PBE+U gives KCr3NbO9 [Pmn21] a mean atomic volume of 12.9 Å³ per atom.
rVV10 gives BAs [P63/mmc] a mean atomic volume of 18.9 Å³ per atom. As measured, BAs (F-43m) has a volume of 13.63 Å³/atom (diffraction).
DFT (PBE) gives Pb5Bi [R32] a mean atomic volume of 31.8 Å³ per atom.
DFT (PBE) predicts that rubidium hydroxide [No. 11] has a mean atomic volume of 18.4 Å³ per atom.
r2SCAN meta-GGA gives Au4AgIn2Sn [No. 25] a mean atomic volume of 20.7 Å³ per atom.
PET-MAD-S 1.6 (machine-learned potential) predicts that ordered Cd0.5Zn0.5S [No. 115] has a mean atomic volume of 22.3 Å³ per atom.
DFT (PBE) predicts that Ba2LaNbS6 [No. 12] ((001) plane strained biaxially by +0.8%) has a mean atomic volume of 27.6 Å³ per atom.
PET-OMat-S (machine-learned potential) gives Co2PtNi2 [No. 160] ((0001) plane strained biaxially by +2.4%) a mean atomic volume of 12.5 Å³ per atom.
r2SCAN+SOC gives zirconium dioxide [No. 87] a mean atomic volume of 14.4 Å³ per atom. In the lab, ZrO2 (P21/c) shows a volume of 11.88 Å³/atom (diffraction).
MACE-MPA-0 (machine-learned potential) gives ilmenite zinc metastannate (at 4.5 GPa) a mean atomic volume of 11.6 Å³ per atom.
GFN1-xTB (tight binding) predicts that alpha-gallium(III) oxide (under uniaxial strain of +2.4% in the [11-20] direction) has a mean atomic volume of 10.5 Å³ per atom. Experiment gives unstrained Ga2O3 (C2/m) a volume of 10.44 Å³/atom (273 K, diffraction).
MACE-MPA-0+D3(BJ) (machine-learned potential) gives ordered InP0.5Sb0.5 [No. 115] a mean atomic volume of 30.1 Å³ per atom.
DFT (PBEsol) predicts that lanthanum copper oxyselenide [No. 129] (under uniaxial strain of -1% in the [100] direction) has a mean atomic volume of 17.4 Å³ per atom. In experiments on unstrained LaCuOSe (P4/nmm), the volume is 18.19 Å³/atom (diffraction).
r2SCAN meta-GGA gives HgSnMgO3 [No. 25] (at 12 GPa) a mean atomic volume of 12.5 Å³ per atom.
DFT (PBE) predicts that Ta2NbVO10 [No. 6] has a mean atomic volume of 13.8 Å³ per atom.
MS2 predicts that HTaS3 [No. 160] (at 2 GPa) has a mean atomic volume of 21.8 Å³ per atom.
WC gives scheelite-type silver perrhenate a mean atomic volume of 13.5 Å³ per atom. Measurements on it find a volume of 14.18 Å³/atom (297 K, diffraction).
optB88-vdW predicts that Mg3Au [No. 194] ((0001) plane strained biaxially by -0.8%) has a mean atomic volume of 20.3 Å³ per atom. In experiments on unstrained Mg3Au (P63/mmc), the volume is 19.72 Å³/atom (diffraction).
r2SCAN+rVV10 predicts that hcp copper [No. 194] ((0001) plane strained biaxially by +0.8%) has a mean atomic volume of 11.5 Å³ per atom. As measured, unstrained Cu (Fm-3m) has a volume of 11.83 Å³/atom (diffraction).
GFN1-xTB (tight binding) gives TlTi5S8 [No. 12] ((001) plane strained biaxially by -1.2%) a mean atomic volume of 17.4 Å³ per atom.
DFT (PBEsol) predicts that SbNbO4 [No. 52] has a mean atomic volume of 13.5 Å³ per atom. Experimentally, SbNbO4 (Pna21) has a volume of 13.47 Å³/atom (diffraction).
DFT (PBEsol) predicts that TiTaO4 [Cmc21] (at 5 GPa) has a mean atomic volume of 11.3 Å³ per atom.
PBE+D3(BJ) gives In2GaSb3 [No. 156] a mean atomic volume of 32.8 Å³ per atom.
PBE+D3(BJ) predicts that NbMoSe4 [No. 187] has a mean atomic volume of 20.4 Å³ per atom.
DFT (PBEsol) gives carbon [No. 227] a mean atomic volume of 5.6 Å³ per atom. Experiment gives C (Fd-3m) a volume of 5.67 Å³/atom (323 K, diffraction).
DFT (PBEsol) gives ordered Al0.5In0.5N [No. 156] a mean atomic volume of 12.9 Å³ per atom.
DFT (PBE) predicts that Ag2In [No. 25] has a mean atomic volume of 20.2 Å³ per atom.
DFT (PBEsol) predicts that MnFeCo3Ni3 [P4mm] (+3% uniaxial strain along [001]) has a mean atomic volume of 10.6 Å³ per atom.
MACE-MPA-0 (machine-learned potential) gives MoFe2B4 [No. 71] (under uniaxial strain of +1.5% in the [001] direction) a mean atomic volume of 8.3 Å³ per atom. Measurements on unstrained MoFe2B4 (Immm) find a volume of 8.47 Å³/atom (diffraction).
CHGNet 0.3.0 (machine-learned potential) predicts that CuPt-ordered In0.5Ga0.5Sb has a mean atomic volume of 33.1 Å³ per atom.
DFT (PBEsol) predicts that CaPbSn2O6 [P4/mmm] has a mean atomic volume of 13.3 Å³ per atom.
DFT (PBEsol) gives Cd6S5Se [No. 156] ((10-10) plane strained biaxially by +1.6%) a mean atomic volume of 25.5 Å³ per atom.